{"compound": "monoclinic BaF6O2Y2", "space_group": "C2/m, #12", "method": "BSE on r²SCAN", "linear dichroism at the O 1s absorption edge [Mb]": 17.32, "Bethe-Salpeter exciton binding energy Eb of the first O 1s absorption peak [eV]": 5.1}
{"compound": "hexagonal B6HfMg2", "space_group": "P6/mmm, #191", "method": "DFT-r2SCAN", "total magnetic moment per atom [μB/atom]": 0.00}
{"compound": "Fe2IrH6", "space_group": "R-3m", "method": "DFT-r2SCAN", "volume [Å³ per atom]": 8.9}
{"compound": "monoclinic FO4Tb3", "space_group": "C2/m, #12", "method": "DFT-r2SCAN", "ρ_calc [g/cc]": 8.50, "ΔE vs. competing phases [meV atom⁻¹]": 36}
{"compound": "orthorhombic CaO", "space_group": "Cmmm, #65", "method": "DFT-HSE06", "total magnetic moment per atom [μB/atom]": 0.00}
{"compound": "tetragonal GaSe3Y4", "space_group": "I4/mmm, #139", "method": "DFT-r2SCAN", "heat of formation [eV/atom]": -1.77}
{"compound": "monoclinic Cd3InNi2O6", "space_group": "C2/m, #12", "method": "r²SCAN, from the optical spectrum", "ħω_p (Drude) [eV]": 2.55}
{"compound": "Au2InGaTe4", "space_group": "I-4", "method": "DFT-r2SCAN", "computed bandgap energy [eV]": 1.12}
{"compound": "monoclinic Cl3Cu5S2", "space_group": "Cm, #8", "method": "DFT-r2SCAN", "ΔE vs. competing phases [meV atom⁻¹]": 13, "DOS at EF [per eV per atom]": 0.57}
{"compound": "chalcopyrite GeN2Zn", "system": "temperature: 300, mass of: Zn, mass: 40.0", "method": "Boltzmann equation in r²SCAN, with Zn's mass set to 40", "off-diagonal share of the phonon thermal conductivity at room temperature from r2SCAN Boltzmann transport with one atomic species assigned a different mass [%]": 0.57, "four-phonon contribution to the total scattering rate of heat-carrying phonons at room temperature with one element's mass modified (BTE, r2SCAN) [%]": 3.5, "phonon mean free path at 50% cumulative lattice thermal conductivity at room temperature (BTE, r2SCAN, one element's mass changed) [nm]": 350.5, "a-axis lattice thermal conductivity κ_lat at room temperature with mass substitution on one element (r2SCAN, phonon BTE) [W/(m·K)]": 73.76, "b-direction κph at room temperature from the Peierls–Boltzmann equation at the r²SCAN level, with one element assigned a different atomic mass [W/(m·K)]": 73.76, "c-axis lattice thermal conductivity at room temperature from the Boltzmann transport equation in r2SCAN with the atomic mass of one element altered [W/(m·K)]": 89.48}
{"compound": "trigonal LuMg6NaS8", "space_group": "P-3m1, #164", "system": "temperature: 300", "method": "DFT-r2SCAN", "r2SCAN BTE lattice thermal conductivity along c at room temperature [W/(m·K)]": 2.00}
{"compound": "cubic C3Lu2Y2", "space_group": "I213, #199", "method": "DFT-r2SCAN", "bulk modulus B [GPa]": 84}
{"compound": "orthorhombic Ga2Se3", "method": "an independent-particle absorption spectrum (r²SCAN, shifted to HSE06's gap)", "computed offset of the absorption edge above Eg [eV]": 0.46, "optical anisotropy Δn (589 nm)": 0.075, "refractive index at 589 nm": 2.88, "experimental value": "Ga2Se3 (F-43m): refractive index = 2.7 (Wemple-DiDomenico fit to the index from reflectance below the gap)"}
{"compound": "trigonal Mg2O3V", "space_group": "P-3m1, #164", "method": "r²SCAN+U", "ρ_calc [g/cc]": 4.28, "ΔE vs. competing phases [meV atom⁻¹]": -1}
{"compound": "TiMnCo4Zn2", "space_group": "P4/mmm", "system": "(210) surface", "method": "DFT-PBEsol", "E_surf [J/m^2]": 2.65}
{"compound": "Ca2Sn", "space_group": "I4/mmm", "method": "DFT-r2SCAN", "ρ_calc [g/cc]": 3.60, "ΔE vs. competing phases [meV atom⁻¹]": 337, "E_coh [eV/atom]": 2.90, "DOS at EF [per eV per atom]": 0.72, "experimental value": "Ca2Sn (Pnma): density = 3.47 g/cm³ (single crystal, 273 K)"}
{"compound": "trigonal Ga3HN3Na", "space_group": "P3m1, #156", "method": "DFT-r2SCAN", "lattice thermal conductivity along the most conductive direction at room temperature (BTE, r2SCAN) [W/(m·K)]": 42.51}
{"compound": "tetragonal In2IrPd", "space_group": "P4/mmm, #123", "method": "r²SCAN+rVV10", "shear modulus G [GPa]": 61.4, "E [GPa]": 164}
{"compound": "Lu2ZrS5", "space_group": "C2/m", "method": "r²SCAN+rVV10", "shear modulus G [GPa]": 30, "E [GPa]": 75}
{"compound": "(010) orthorhombic VW surface", "space_group": "Cmmm, #65", "method": "DFT-PBEsol", "E_surf [J/m^2]": 3.22}
{"compound": "monoclinic B6BaO10", "space_group": "P21, #4", "method": "DFT-r2SCAN", "shear modulus G [GPa]": 140, "E [GPa]": 332}
{"compound": "orthorhombic AlAs2KMg", "space_group": "Cccm, #66", "method": "DFT-r2SCAN", "lattice thermal conductivity κa at room temperature from r2SCAN BTE calculations [W/(m·K)]": 0.76, "lattice thermal conductivity along the b axis at room temperature (BTE, r2SCAN) [W/(m·K)]": 3.08, "r2SCAN BTE lattice thermal conductivity along c at room temperature [W/(m·K)]": 3.88, "phonon mean free path at which the normalized cumulative κL reaches 0.5 (BTE with r2SCAN, T = 300 K) [nm]": 6.3, "Tr(κL)/3 of the isotopically pure material at room temperature (BTE, r2SCAN functional) [W/(m·K)]": 2.67, "r2SCAN BTE 4ph share of heat-carrying phonon scattering at room temperature [%]": 17.2}
{"compound": "monoclinic In10Rb3Sb7", "space_group": "Cc, #9", "method": "r²SCAN+rVV10", "heat of formation [eV/atom]": -0.32}
{"compound": "(10-10) wurtzite SeZn surface", "method": "r²SCAN+rVV10", "E_surf [J/m^2]": 0.51, "experimental value": "SeZn (F-43m): surface energy = 0.6 J/m² ((110) face, fracture energy, fracture experiments)"}